Calculated properties

## Heusler AlCo2Nb (No. 225)
DFT (PBEsol) results
cell length a: 5.892 Å
crystallographic density D_x: 7.721 g/cm^3
average nearest-neighbor distance ⟨d_NN⟩: 2.551 Å
shortest Al–neighbor distance in the first coordination shell: 2.551 Å
first-shell Al bond distance (max.): 2.551 Å
expt.: a = 5.94 Å

## Cr3C2 (Pnma), at 1.5 GPa
DFT (r2SCAN) results
cell length a: 5.431 Å
b: 2.783 Å
unit cell dimension c: 11.37 Å
crystallographic density D_x: 6.960 g/cm^3
average nearest-neighbor distance ⟨d_NN⟩: 1.999 Å
shortest Cr–neighbor distance in the first coordination shell: 1.984 Å
expt.: Cr3C2 (Pnma): a = 5.533, b = 2.829, c = 11.472 Å (diffraction, on the paper's own axes); Cr3C2 (orthorhombic, Pnma) at ambient pressure: density 6.66 g/cm³ (theoretical (fully dense))